Co3Pt2Cu3 (P-4m2), +0.75% uniaxial strain along [001] | PBEsol | average volume per atom: 12.1 Å^3/atom
GeSc2Se2Te2 (Imm2) | r²SCAN | average volume per atom: 26.5 Å^3/atom
monoclinic In2GaAl2Sb5 (Cm, no. 8) | rSCAN | average volume per atom: 31.6 Å^3/atom
cubic K3Sb (Fm-3m, no. 225), at a pressure of 4 GPa | r²SCAN | average volume per atom: 31.6 Å^3/atom; vs measured: K3Sb (Fm-3m) at ambient pressure: volume = 38.29 Å³/atom (diffraction)
monoclinic W3Mo (P2/m, no. 10), -2.4% (100) biaxial strain | PET-OMAD-S (machine-learned potential) | average volume per atom: 15.3 Å^3/atom
cubic Li5AsO (F-43m, no. 216) | PBEsol | average volume per atom: 15.0 Å^3/atom
orthorhombic Nb5MoN6 (Amm2, no. 38), -1% uniaxial strain parallel to [010] | PBE | average volume per atom: 10.6 Å^3/atom
wurtzite CdS (P6_3mc, no. 186) | rSCAN | average volume per atom: 25.2 Å^3/atom; vs measured: volume = 25.12 Å³/atom (diffraction)